First-principles data

RbTbSe2 in R-3m, on the r2SCAN+rVV10 structure by B3LYP (remark: 4f levels left out) → calculated smallest direct band-gap energy E<sub>g</sub>,dir 3.90 eV
La2Zr2O7 in Fd-3m by HSEsol → bulk elastic modulus 181 GPa [expt.: bulk modulus 168 GPa (powder, synchrotron XRD in a diamond anvil cell)]
Cd4As2I3 in Pa-3 by vdW-DF-cx → ΔH<sub>f</sub> -0.32 eV atom⁻¹
β-sodium disulphide by r2SCAN+rVV10 → average volume per atom 21.5 Å³ per atom [expt.: Na2S2 (R-3m): volume 26.23 Å³/atom (diffraction)]
GdFe<sub>3</sub>(BO<sub>3</sub>)<sub>4</sub> (gadolinium ferroborate) in R32 by r²SCAN → C33 214 GPa, C44 48.7 GPa, C66 72.6 GPa
Sm2O3 in C2/m by AM05 (remark: 4f levels left out) → calculated smallest direct band-gap energy E<sub>g</sub>,dir 3.91 eV [expt.: Sm2O3 (B-form, C2/m): optical gap 5.04 eV (film, 298 K, UV absorption edge)]
caesium-I by revTPSS → magnetic moment per atom 0.00 μ_B/atom
AlSb (aluminium antimonide) by vdW-DF2 → longitudinal wave velocity v<sub>l</sub> 4.48 km/s, shear-wave speed 2.67 km/s, T<sub>D</sub> 275 K [expt.: longitudinal speed of sound 4.91 km/s, transverse speed of sound 2.84 km/s, Debye temperature 292 K (referred to 0 K)]
Ni<sub>2</sub>TiAl in Fm-3m by HSE06+D3 → Ni spin moment 0.20 μB
CdI2-type titanium(II) chloride by r²SCAN → calculated smallest direct band-gap energy E<sub>g</sub>,dir 0.98 eV
fluorite uranous oxide by AM05 → cell length a 5.351 angstrom [expt.: a = 5.47 Å (298 K)]
BaGa<sub>4</sub>Se<sub>7</sub> (BGSe) in Pc by r2SCAN+rVV10 → cell length a 7.648 angstrom, b 6.523 angstrom, c 14.711 angstrom, β 121.09 deg [expt.: a = 7.625, b = 6.511, c = 14.702 Å (X-ray diffraction, on the paper's own axes)]
Na<sub>2</sub>Ti<sub>2</sub>Sb<sub>2</sub>O in I4/mmm by r2SCAN+rVV10 → cell length a 4.155 angstrom, c 16.388 angstrom [expt.: a = 4.144, c = 16.561 Å]
Ca3Cr2Si3O12 in Ia-3d by BLYP (remark: in its own antiferromagnetic order) → magnetic moment per atom 0.00 μ_B/atom
Ba (elemental barium) in Im-3m by B3LYP → bulk elastic modulus 9 GPa [expt.: bulk modulus 10.3 GPa (300 K)]
hexagonal close-packed technetium by revTPSS → C33 597 GPa, C44 138 GPa, C66 139 GPa
KV4O10 in Cmcm by revPBE+D3 → average volume per atom 13.4 Å³ per atom [expt.: volume 13.26 Å³/atom (diffraction)]
2H-stannic sulfide in P-3m1 by BEEF-vdW → shear modulus of a randomly oriented polycrystal 14.8 GPa, E<sub>iso</sub> 37.0 GPa, isotropic Poisson's ratio 0.251, C11 106 GPa, C12 26.6 GPa, C13 5.8 GPa
CaAlSiN3 in Cc, on the r2SCAN structure by G0W0 from r2SCAN → calculated smallest direct band-gap energy E<sub>g</sub>,dir 5.81 eV [expt.: CaAlSiN3 (orthorhombic, Cmc21): band gap 4.91 eV]
KCl (muriate of potash) by optB86b-vdW (remark: without LO-TO splitting) → ω<sub>max</sub>(Γ) 150 1/cm [expt.: highest zone-centre phonon 145.4 cm⁻¹]
titanium aluminium carbide 312 MAX phase by SCAN → C33 313 GPa, C44 127 GPa, C66 151 GPa
Heusler Ni<sub>2</sub>HfAl in Fm-3m by PBE → ΔH<sub>f</sub> -0.62 eV atom⁻¹ [expt.: formation enthalpy -232.8 kJ/mol (high-temperature direct synthesis calorimetry)]
c-trizirconium tetranitride in I-43d by optB86b-vdW → cell length a 6.745 angstrom [expt.: a = 6.74 Å (cubic (c-Zr3N4))]
double hexagonal close-packed lanthanum metal by PBE+D3 → La spin moment 0.00 μB
cubic perovskite rubidium cobalt trifluoride by r2SCAN+D4 (remark: in its own antiferromagnetic order) → magnetic moment per atom 0.00 μ_B/atom
LiGaS2 in Pna21 by HSE06 → calculated smallest direct band-gap energy E<sub>g</sub>,dir 4.24 eV [expt.: band gap 4.15 eV]
spinel CdFe2O4 in Fd-3m by HSE06+D3 → Fe spin moment 4.05 μB
TbMnO<sub>3</sub> (terbium manganite) in Pnma by HSEsol → average volume per atom 11.1 Å³ per atom [expt.: volume 11.49 Å³/atom (diffraction)]
Mn<sub>2</sub>ZnAs<sub>2</sub> in P-3m1 by PBEsol → average volume per atom 16.7 Å³ per atom [expt.: volume 19.13 Å³/atom (diffraction)]
LiV3O8 in P21/m by r2SCAN+rVV10 → cell length a 6.586 angstrom, b 3.539 angstrom, c 11.670 angstrom, β 104.42 deg
matlockite-type lead bromide fluoride by HSE06 → cell length a 4.154 angstrom, c 8.049 angstrom [expt.: a = 4.18, c = 7.59 Å]
CuAs2O4 in P42/mbc by optB86b-vdW → ΔH<sub>f</sub> -1.09 eV atom⁻¹